First-principles data

- rhombohedral Sn3PtS7Te in #160: r2SCAN (remark: without LO-TO splitting) highest-frequency Γ mode without LO–TO splitting 331 cm^-1
- tetragonal PtAu4 in #87, -0.75% equibiaxial strain in (100): EAM (force field) (remark: without LO-TO splitting) highest-frequency Γ mode without LO–TO splitting 131 cm^-1
- monoclinic Ag2SCl6 in #12: PBEsol (remark: without LO-TO splitting) highest-frequency Γ mode without LO–TO splitting 304 cm^-1
- rhombohedral Y2In2GaN5 in #166, using the Sc2In2GaN5 cell parameters: PBEsol (remark: without LO-TO splitting) highest-frequency Γ mode without LO–TO splitting 662 cm^-1
- hexagonal Sr2CoAuP2 in #187: PET-OMat-S (machine-learned potential) (remark: without LO-TO splitting) highest-frequency Γ mode without LO–TO splitting 303 cm^-1
- monoclinic gallium oxide, (001) plane strained biaxially by +2%, remaining dimensions unchanged: r2SCAN (remark: without LO-TO splitting) highest-frequency Γ mode without LO–TO splitting 733 cm^-1; vs expt.: unstrained Ga2O3 (beta, monoclinic, C2/m): highest zone-centre phonon = 767.3 cm⁻¹ (293 K, polarized micro-Raman)
- Cu3Au-type Pt3Sn: LDA (remark: without LO-TO splitting) highest-frequency Γ mode without LO–TO splitting 180 cm^-1
- tetragonal Zr2Co in #140: HSE06 (remark: without LO-TO splitting) highest-frequency Γ mode without LO–TO splitting 212 cm^-1
- monoclinic CdSnSiO5 in #15, 16 GPa: PBEsol (remark: without LO-TO splitting) highest-frequency Γ mode without LO–TO splitting 1001 cm^-1
- Y3InN in Pm-3m: r2SCAN (remark: without LO-TO splitting) highest-frequency Γ mode without LO–TO splitting 404 cm^-1
- In2GaAlSb3As in P1: r2SCAN (remark: without LO-TO splitting) highest-frequency Γ mode without LO–TO splitting 327 cm^-1
- monoclinic HfTaZrSi6 in #3: PBEsol (remark: without LO-TO splitting) highest-frequency Γ mode without LO–TO splitting 388 cm^-1
- Y2Ir2Cd in Immm: PBEsol (remark: without LO-TO splitting) highest-frequency Γ mode without LO–TO splitting 195 cm^-1
- tetragonal Co4Ni4AsP3 in #107, 10 GPa: PET-OMAD-S (machine-learned potential) (remark: without LO-TO splitting) highest-frequency Γ mode without LO–TO splitting 512 cm^-1
- triclinic Cd4Hg2S4TeSe in #1, +3% equibiaxial strain in (001): PBEsol (remark: without LO-TO splitting) highest-frequency Γ mode without LO–TO splitting 269 cm^-1
- tetragonal Ni8Sn in #139, +1.5% equibiaxial strain in (001): r2SCAN (remark: without LO-TO splitting) highest-frequency Γ mode without LO–TO splitting 266 cm^-1